Simulation summary

1. HfGeO4 (hafnium germanate) (I41md, #109), in the HfSnO4 lattice: GGA-PBE calculated bandgap energy 1.01 eV
2. Ba3ZrNb2O9 (barium zirconium niobium oxide) (P4/mmm, #123): MACE-MPA-0 (machine-learned potential) formation energy from the elements -3.06 eV/atom
3. SrCu2O2 (strontium copper oxide) (I41/amd, #141), -0.8% (001) biaxial strain: GGA-PBE static dielectric constant ε0 14.7
4. Sc4AlGaN6 (scandium aluminum gallium nitride) (C2/m, #12), ε_biax = +2.4% in the (001) plane, all other strains zero: GGA-PBEsol (remark: without LO-TO splitting) highest phonon wavenumber at q = 0 (without LO–TO splitting) 623 cm⁻¹
5. B2NSb (Cm, #8): r²SCAN V/N 12.7 A^3/atom
6. ScHf2Nb (Pmm2), +0.75% biaxial strain in the (001) plane: GGA-PBE calculated bandgap energy 0.00 eV
7. GaBNP (P-6m2, #187), -0.5% (0001) biaxial strain: PBE+D3(BJ) harmonic mean of the directional hole effective masses 0.234 mₑ, energy relative to the unstrained structure 1.390 meV per atom, mean in-plane stress (negative in compression) -2.821 GPa
8. As2Se3 (C2/m), +3% biaxial strain in the (100) plane: MACE-MPA-0+D3(BJ) (machine-learned potential) V/N 25.3 A^3/atom; vs expt.: unstrained As2Se3 (C2/m): volume = 23.13 Å³/atom (diffraction)
9. Ge2Si (Imm2, #44), P = 8 GPa: PET-MAD-S 1.6 (machine-learned potential) lowest optical-branch frequency at the BZ center (negative for an imaginary mode) 83.87 cm⁻¹
10. Sc4CuAgAl2 (P4/mmm), -2% biaxial strain in the (001) plane: MACE-MPA-0 (machine-learned potential) energy relative to the unstrained structure 4.127 meV per atom, mean in-plane stress (negative in compression) -1.593 GPa
11. Ta2Al3C4 (tantalum aluminum carbide) (P63/mmc, #194), +1% (11-20) biaxial strain: r²SCAN calculated bandgap energy 0.00 eV
12. ordered Sn0.5Ge0.5 (Imm2, #44): GFN1-xTB (tight binding) V/N 28.4 A^3/atom